First-principles data

Within PBE, Mn$_2$AsPO$_8$ (Amm2) is found to have a mass density of 4.079 g/cm3, a mean nearest-neighbor separation of 1.675 Å, a cell parameter a of 6.532 Å, a lattice parameter b of 5.427 Å, a c-axis lattice parameter of 7.895 Å and an average bond length from P to its 4 closest atoms of 1.560 Å.
Within PBEsol, PdNiSi (Amm2) is found to have a mass density of 8.534 g/cm3, a mean nearest-neighbor separation of 2.339 Å, a cell parameter a of 3.195 Å, a lattice parameter b of 11.20 Å, a c-axis lattice parameter of 6.303 Å and an average bond length from Ni to its 4 closest atoms of 2.383 Å.
AlGa$_2$N$_2$Sb (Cm) was studied in PBE, where its mass density equals 4.834 g/cm3, its mean nearest-neighbor separation equals 2.048 Å, its cell parameter a equals 15.71 Å, its lattice parameter b equals 3.273 Å, its c-axis lattice parameter equals 8.572 Å and its β angle of the conventional unit cell equals 99.63 degrees.
AlIn$_3$Sc$_2$N$_6$ (P2/m) was studied in r2SCAN, where its mass density equals 6.496 g/cm3, its mean nearest-neighbor separation equals 2.211 Å, its cell parameter a equals 5.548 Å, its lattice parameter b equals 3.207 Å, its c-axis lattice parameter equals 7.835 Å and its β angle of the conventional unit cell equals 90.16 degrees.
Within PBEsol, PdPt3Ge2Si2 (Pm) is found to have a mass density of 11.97 g/cm3, a mean nearest-neighbor separation of 2.438 Å, a cell parameter a of 5.653 Å, a lattice parameter b of 3.626 Å, a c-axis lattice parameter of 6.043 Å and a β angle of the conventional unit cell of 90.28 degrees.
In the lab, TaLiO3 (R3c) shows a density of 7.4 g/cm³ (single crystal) and a = 5.15, c = 13.756 Å (298 K, powder XRD). Within PBE, ferroelectric TaLiO$_3$ is found to have a mass density of 7.238 g/cm3, a mean nearest-neighbor separation of 1.956 Å, a cell parameter a of 5.191 Å, a c-axis lattice parameter of 13.91 Å and an average bond length from Ta to its 3 closest atoms of 1.930 Å.
Within PBEsol, Cd2SiGeAs4 (I-4) is found to have a mass density of 5.341 g/cm3, a mean nearest-neighbor separation of 2.441 Å, a cell parameter a of 5.908 Å, a c-axis lattice parameter of 11.14 Å, an average bond length from Si to its 4 closest atoms of 2.366 Å and an average bond length from Ge to its 4 closest atoms of 2.447 Å.
Within PBEsol, WAg$_3$ (Fm$\bar{3}$m) is found to have a mass density of 12.97 g/cm3, a mean nearest-neighbor separation of 2.763 Å, a cell parameter a of 6.382 Å, an average bond length from W to its 8 closest atoms of 2.763 Å and an average bond length from Ag to its 8 closest atoms of 2.763 Å.
In experiments on Fe2MnO4 (Fd-3m), the density is 5 g/cm³ (spinel, 293 K) and a = 8.5 Å (spinel, bulk). spinel Fe2MnO4 (Fd-3m) was studied in PBE (remark: not the ground state; doubtful), where its mass density equals 5.005 g/cm3, its mean nearest-neighbor separation equals 1.975 Å, its cell parameter a equals 8.490 Å and its average bond length from Mn to its 4 closest atoms equals 1.939 Å.
SrBaS$_3$ (I4$_1$md) was studied in r2SCAN, where its mass density equals 3.853 g/cm3, its mean nearest-neighbor separation equals 2.670 Å, its cell parameter a equals 5.976 Å, its c-axis lattice parameter equals 15.50 Å, its average bond length from Ba to its 5 closest atoms equals 3.134 Å and its average bond length from Sr to its 5 closest atoms equals 3.067 Å.
Within r2SCAN, ordered Sc$_{1.5}$Al$_{1.5}$BN$_4$ (Pm) is found to have a mass density of 3.374 g/cm3, a mean nearest-neighbor separation of 1.785 Å, a cell parameter a of 5.605 Å, a lattice parameter b of 3.161 Å, a c-axis lattice parameter of 9.707 Å and a β angle of the conventional unit cell of 90.07 degrees.
Within PBEsol, Bi$_3$SrBaSb$_3$ (P$\bar{4}$m2) is found to have a mass density of 8.315 g/cm3, a mean nearest-neighbor separation of 3.478 Å, a cell parameter a of 4.919 Å, a c-axis lattice parameter of 10.05 Å, an average bond length from Bi to its 12 closest atoms of 3.497 Å and an average bond length from Sb to its 12 closest atoms of 3.509 Å.